PBE+D3(BJ) gives W2Se3Te [Imm2] (under biaxial strain of -3.6% in the (010) plane) a longest Se bond length in the first coordination shell of 2.528 Å and a strain along the (010) plane normal of 1.542 %. PBE+U predicts that magnesium lead oxide (MgPbO3) [R3c] has a calculated E_gap of 0.86 eV. PW91 predicts that lanthanum silver oxide (LaAgO2) [P-6m2] (under biaxial strain of -4.5% in the (0001) plane, other dimensions fixed) has a total DOS at the Fermi energy of 0.037 states/eV per atom. DFT-PBE predicts that lithium nickel cobalt oxide (Li2NiCo3O8) [R3m] (at 1.5 GPa) has a lattice constant a of 5.654 Å, a c of 14.03 Å, a volumetric mass density of 4.840 g/cm³, an average nearest-neighbor distance ⟨dNN⟩ of 1.872 Å, a shortest Li nearest-neighbour distance of 1.904 Å and a longest Li bond length in the first coordination shell of 2.023 Å. RPBE gives Ni3Ag2CuSn2 [Pm] a calculated E_gap of 0.00 eV. LAK gives hafnium indium carbide (Hf2InC) [P63/mmc] (lattice fixed to that of Nb2InC) a density of states N(E) averaged over approximately EF ± 0.2 eV of 0.236 states/eV per atom. Experimentally, ZnGeN2 (Pna21) has a volume of 11.40 Å³/atom (diffraction). DFT (LDA) predicts that ZnGeN2 [P-6m2] has a V/N of 12.2 Å³/atom. PBE+D3(BJ) gives trigonal Se [P3221] (under biaxial strain of -0.8% in the (0001) plane) a wavenumber of the lowest-lying optical phonon at the Brillouin zone centre (negative if imaginary) of 127.6 cm-1. DFT-PBE predicts that beryllium mercury sulfide (BeHgS2) [P4/mmm] (remark: without LO-TO splitting) has a highest Γ-point phonon frequency of 335 cm-1. vdW-DF gives CuAu-ordered InGaSb2 [P-4m2] (remark: doubtful) an elastic stiffness coefficient c44 of 25.23 GPa, a Poisson's ratio (Voigt–Reuss–Hill average) of 0.258, an empirical Vickers hardness estimate of 2.972 GPa, a polycrystalline longitudinal sound velocity of 3.476 km s⁻¹, an aggregate shear-wave velocity VS of 1.986 km s⁻¹ and a Debye characteristic temperature from elastic data of 199.7 K. In the lab, AgMnO2 (C2/m) shows a band gap of 1.43 eV (powder, indirect optical transition). HSE03 predicts that AgMnO2 [P63/mmc] has a calculated E_gap of 0.00 eV. DFT-PBE gives RbKHgO2 [I4mm] (+2.4% uniaxial strain along [001]) a lattice constant a of 4.092 Å, a c of 14.63 Å, a volumetric mass density of 4.843 g/cm³, an average nearest-neighbor distance ⟨dNN⟩ of 2.346 Å and an average transverse strain of -0.939 %. rev-vdW-DF2 predicts that α-SnSe (+1.5% strain applied along the [100] axis) has a longest Se bond length in the first coordination shell of 2.843 Å and an average transverse strain of -0.232 %. GW (G0W0@PBEsol) gives GaAl2AsSb2 [Pm] (+1.5% shear strain between [010] and [100]) a calculated E_gap of 0.98 eV. r2SCAN+D4 gives a 2D slab of Sb2S3 (under an in-plane biaxial strain of -2%) a calculated E_gap of 1.59 eV. DFT-PBEsol gives CuCo7 intermetallic [P4/mmm] a ΔEf of 0.07 eV per atom. GW (G0W0@PBE) predicts that lanthanum scandium tantalum oxide (LaScTa2O8) [P2] has a calculated smallest valence-to-conduction band gap at the same k-point of 5.754 eV. DFT-PBE predicts that a 2D slab of Hf4P2TeSe3Cl2 (remark: doubtful) has an electron affinity of 4.82 eV. DFT-PBE predicts that RuAg4 intermetallic [P-1] (remark: not the ground state; doubtful: it includes the strain energy of another functional's geometry) has a ΔEf of 0.44 eV per atom. DFT-PBE predicts that GeSi4C4Sn [Imm2] (under biaxial strain of -1% in the (001) plane) has a lattice constant a of 3.091 Å, a lattice constant b of 17.86 Å, a c of 4.684 Å, a volumetric mass density of 4.519 g/cm³, an average nearest-neighbor distance ⟨dNN⟩ of 1.982 Å and a shortest C nearest-neighbour distance of 1.873 Å. PET-MAD-S 1.6+D3(BJ) (machine-learned potential) predicts that Al4TeSeS2 [P3m1] has a wavenumber of the lowest-lying optical phonon at the Brillouin zone centre (negative if imaginary) of 23.19 cm-1. PET-MAD-S 1.6 (machine-learned potential) predicts that IrInBi intermetallic [F-43m] has a VRH shear modulus G of 32.80 GPa, a Hill Young's modulus EH of 88.68 GPa, an elastic stiffness coefficient c11 of 148.3 GPa, an elastic stiffness coefficient c12 of 75.37 GPa, an elastic stiffness coefficient c44 of 30.55 GPa and a Poisson's ratio (Voigt–Reuss–Hill average) of 0.352. MACE-MPA-0 (machine-learned potential) gives cesium manganese phosphide (CsMn2P2) [I4/mmm] a ΔEf of -0.54 eV per atom. GW (G0W0@PBEsol) predicts that sodium thallium zinc fluoride (NaTlZn2F6) [Pmm2] (at 7.5 GPa) has a calculated smallest valence-to-conduction band gap at the same k-point of 6.955 eV.